* gold bismuth oxide (AuBiO$_4$) (I$\bar{4}$): HLE16 calculated lowest direct band-gap energy E$_{dir}$ 1.112 eV
* CdZn$_3$S$_2$Se$_2$ (R3m): r2SCAN (remark: doubtful) orientationally averaged electronic relative permittivity ε$_r$,∞ 5.987, isotropically averaged refractive index n(λ → ∞) 2.447
* barium calcium tungstate (C2/m), uniaxial strain ε = -2% along [001]: TPSS calculated band gap 2.92 eV; vs measured: unstrained Ba2CaWO6 (I4/m): band gap 3.6 eV (powder, diffuse reflectance)
* Cs2KCoH6 (Fm-3m): r2SCAN crystal density 3.786 g/cm^3, average distance from each atom to its closest neighbor 2.001 Å, a 8.658 Å, average distance from the Co site to its 6 nearest neighbors 1.575 Å
* Pb$_2$Fe$_2$OS$_2$F$_2$ (I4/mmm): r2SCAN formation energy per atom -1.38 eV per atom
* B$_2$NP (Pmc2$_1$), -2.4% (100) biaxial strain: r2SCAN maximum first-shell bond length around boron 1.676 Å, ε$_⊥$ (normal to the (100) plane) 0.686 %
* HfZrZnAg (P4mm): PBEsol single-crystal elastic constant C13 114.3 GPa, single-crystal elastic constant C33 123.3 GPa, single-crystal elastic constant C44 70.90 GPa, ħω_p (directional average) 3.806 eV, Drude ħω_p (ab-plane component) 4.125 eV, intraband plasma energy for polarisation parallel to the c axis 3.071 eV
* MgSc$_2$GeO$_6$ (P$\bar{3}$m1), +0.8% (0001) biaxial strain: M05-2X calculated lowest direct band-gap energy E$_{dir}$ 3.727 eV
* rubidium zinc gallium bromide (RbZnGaBr$_6$) (P312): PBEsol bulk modulus 17 GPa
* MgHfN2 (I41/amd): r2SCAN calculated band gap 1.19 eV
* nickel cobalt silicide (NiCo$_2$Si$_2$) (P3m1): PBEsol (remark: without LO-TO splitting) highest optical phonon frequency at Γ 470 cm^-1
* lead tin telluride (Pb$_4$SnTe$_5$) (R$\bar{3}$m): r2SCAN a 4.596 Å, c 56.37 Å, crystal density 7.659 g/cm^3, average distance from each atom to its closest neighbor 3.244 Å
* vanadium gallium carbide (V$_2$GaC) (P6$_3$/mmc): HSE06 calculated band gap 0.00 eV
* La$_3$LuSe$_4$F$_4$ (Imm2): HSE06 average volume per atom 25.3 Å3/atom
* cesium copper lead fluoride (Cs$_2$CuPbF$_6$) (Fm$\bar{3}$m): LAK DOS within ~0.2 eV of E$_F$ 0.394 states/eV per atom, electron spin polarization in an energy window around E$_F$ -100 %, maximum local spin moment 0.757 Bohr magnetons
* CsRbNa$_2$Ti$_2$O$_6$ (Amm2): PBEsol average volume per atom 15.2 Å3/atom
* Mg2OS (Pmmn), +0.8% biaxial strain in the (001) plane: r2SCAN calculated lowest direct band-gap energy E$_{dir}$ 3.954 eV
* Rb$_2$LiBi intermetallic (Cmcm), -1% (001) biaxial strain: LDA E$_{strained}$ − E$_{unstrained}$ 0.760 meV per atom, mean in-plane normal stress in the tension-positive convention -0.294 GPa
* MgZnCdSnSe$_4$ (I$\bar{4}$): LDA formation energy per atom -0.57 eV per atom
* W$_2$Ti$_2$S$_7$Se (P3m1): TM calculated band gap 0.00 eV
* zirconium monosilicide (F$\bar{4}$3m): PBEsol (remark: doubtful: the gap is so narrow that the bands may be crossed or inverted) calculated lowest direct band-gap energy E$_{dir}$ 0.032 eV
* Zr$_2$MoPt intermetallic (Fm$\bar{3}$m): LAK average volume per atom 19.1 Å3/atom
* Zn$_5$S$_2$SeTe$_2$ (R3m): RS-DDH+SOC calculated band gap 1.03 eV
* LiSi$_2$P$_3$ (Imm2): rev-vdW-DF2 effective mass of electrons 0.32 mₑ